First-principles data

| formula | symmetry | system | lab value | functional | result |
|---|---|---|---|---|---|
| Ta3Ni2Si3 | Cmcm | no spin | - | PBE | ΔEf -0.66 eV per atom |
| V-phase Sc2AlSi2 | - | - | - | PBE | average volume per atom 17.4 Å3/atom |
| Ba3Cd2As4 | C2/m | - | - | r2SCAN | calculated band gap 0.00 eV |
| NbSe2Cl2 | C2/m | - | - | r²SCAN+rVV10 | density ρ 4.57 g/cm3; decomposition energy ΔEd (compound minus competing phases) -8 meV atom⁻¹; E_coh per atom 4.12 eV per atom |
| silver orthosilicate | P42/n | - | - | r2SCAN | total magnetic moment per atom 0.00 Bohr magnetons per atom |
| defect chalcopyrite CdAl2Te4 | I-4 | - | density 5.1 g/cm³ (defect chalcopyrite, structure assignment uncertain) | PBEsol | density ρ 5.07 g/cm3 |
| Ti2AgZn | I4/mmm | - | - | r2SCAN | density ρ 6.86 g/cm3; decomposition energy ΔEd (compound minus competing phases) 79 meV atom⁻¹; E_coh per atom 3.51 eV per atom; N(EF) 0.65 per eV per atom |
| α-osmium tetraphosphide | - | - | - | r²SCAN+rVV10 | ΔEf -0.45 eV per atom |
| KFeI4 | I222 | - | - | r²SCAN+rVV10 | average volume per atom 42.8 Å3/atom |
| AlPNCl5 | P-1 | - | - | r²SCAN+D4 | crystal lattice energy 119.9 kJ mol⁻¹ |
| V2OF3 | Cmcm | - | - | r2SCAN | density ρ 4.20 g/cm3; decomposition energy ΔEd (compound minus competing phases) 16 meV atom⁻¹; E_coh per atom 5.46 eV per atom; N(EF) 0.08 per eV per atom |
| ScPt2Ge | P63/mmc | - | - | r2SCAN | total magnetic moment per atom 0.00 Bohr magnetons per atom |
| IrGe | P213 | - | IrGe (Pnma): formation enthalpy -0.3431 eV/atom (direct synthesis calorimetry) | r2SCAN | ΔEf -0.17 eV per atom |
| potassium hexafluorocobaltate(III) | P-1 | - | K3CoF6 (cubic, Fm-3m): density 3.11 g/cm³ | r²SCAN+U | density ρ 3.02 g/cm3; decomposition energy ΔEd (compound minus competing phases) -11 meV atom⁻¹ |
| CsSmMnSe3 | Cmcm | - | volume 31.32 Å³/atom (153 K, diffraction) | r²SCAN+rVV10 | average volume per atom 31.2 Å3/atom |
| FeAl2O3(AsO4) | Cm | - | - | r²SCAN+U | average volume per atom 11.1 Å3/atom |
| PdRhS2I2 | C2/m | - | - | r²SCAN+rVV10 | ΔEf -0.38 eV per atom |
| LuMnAsSe | Pmmn | - | - | HSE06 | calculated band gap 0.70 eV |
| NaRhGeO4 | Pmmn | - | - | r2SCAN | total magnetic moment per atom 0.00 Bohr magnetons per atom |
| Ti4W3Os5Si6 | C2 | - | - | PBE | ΔEf -0.55 eV per atom |
| Pb2PdBr6 | P21/c | - | - | HSE06 | calculated Eg^dir 2.71 eV |
| LiCu2TaTe4 | P-42m | - | - | r²SCAN+rVV10 | ΔEf -0.42 eV per atom |
| cesium hexafluorobismuthate | R-3 | - | volume 18.78 Å³/atom (diffraction) | r2SCAN | average volume per atom 18.7 Å3/atom |
| TlMnTe2 | P-3m1 | - | - | r2SCAN | ΔEf -0.43 eV per atom |